{"formula": "Fe2GeO4", "sg": "Fd-3m", "xc": "BLYP", "spin moment of Fe [μB]": 3.42, "observed": "ordered moment = 4.05 μB (for Fe, 1.8 K, neutron powder diffraction)"}
{"formula": "kagome iron germanide", "xc": "revPBE+D3", "spin moment of Fe [μB]": 1.44, "observed": "ordered moment = 1.7 μB (hexagonal, for Fe, neutron diffraction)"}
{"formula": "barringerite (diiron phosphide)", "xc": "DFT (PBEsol)", "spin moment of Fe [μB]": 1.69, "observed": "ordered moment = 0.92 μB (single crystal, for Fe, 77 K, polarized neutron diffraction at liquid-nitrogen temperature)"}
{"formula": "Fe2LuO4", "sg": "R-3m", "xc": "RPBE", "spin moment of Fe [μB]": 3.42}
{"formula": "M-type hexaferrite PbFe12O19", "case": "cell and ions relaxed in r2SCAN+U", "xc": "r2SCAN with its own U and V", "spin moment of Fe [μB]": 4.02}
{"formula": "filled skutterudite Fe4CaSb12", "xc": "vdW-DF-cx", "spin moment of Fe [μB]": 0.55}
{"formula": "calcite-type iron borate", "xc": "r2SCAN+U", "spin moment of Fe [μB]": 4.05, "observed": "ordered moment = 4.7 μB (for Fe, 77 K)"}
{"formula": "chalcopyrite copper iron sulfide", "xc": "RPBE", "spin moment of Fe [μB]": 3.10, "observed": "ordered moment = 3.57 μB (chalcopyrite, tetragonal, for Fe, 4.2 K, powder neutron diffraction)"}
{"formula": "CdI2-type iron(II) iodide", "xc": "r2SCAN+U+rVV10", "spin moment of Fe [μB]": 3.63, "observed": "ordered moment = 3.7 μB (for Fe)"}
{"formula": "Fe2As (diiron arsenide)", "sg": "P4/nmm", "xc": "r2SCAN0", "spin moment of Fe [μB]": 3.55, "observed": "ordered moment = 1.28 μB (Cu2Sb type, for Fe, site M(I))"}
{"formula": "schafarzikite (FeSb2O4)", "xc": "BEEF-vdW", "spin moment of Fe [μB]": 3.39, "observed": "ordered moment = 3.8 μB (for Fe, 4.2 K, neutron powder diffraction)"}
{"formula": "BaFe12O19", "sg": "P63/mmc", "xc": "r2SCAN+D3", "remark": "D3 may have made this false", "spin moment of Fe [μB]": 3.81, "spin moment of O [μB]": 0.42, "observed": "ordered moment = 4.27 μB (single crystal, for Fe, 4 K, single-crystal neutron diffraction)"}